Calculated properties

| compound | symmetry | case | method | remark | result | experiment |
|---|---|---|---|---|---|---|
| PdNi2Ga | P4/mmm | -0.8% biaxial strain in the (110) plane | revTPSS | - | N(E) within ~0.2 eV of EF 0.747 states/eV per atom; average Fermi velocity 2.853 10⁵ m/s; spin polarization near EF -56.06 %; highest spin magnetic moment among all atomic sites 0.389 μB | - |
| K2TeI6 | Fm-3m | - | r2SCAN50 | - | theoretical bandgap 3.6 eV | K2TeI6 (P21/c): optical gap 1.38 eV (optical) |
| monoclinic Na4AuIBrCl | P2/m | +0.8% uniaxial strain parallel to [001] | DFT (r2SCAN) | without LO-TO splitting | highest Γ-point phonon frequency 197 cm^-1 | - |
| tetragonal YGaSi2 | P4/mmm | - | DFT-LDA | doubtful | average Fermi velocity 7.279 10⁵ m/s | - |